How well do first-principles methods describe C12H12F4O8Zn (P-1)?

Volume
- calculated, r2SCAN+rVV10: 9.53 Å³/atom
- expt.: 10.09 Å³/atom (296 K, diffraction)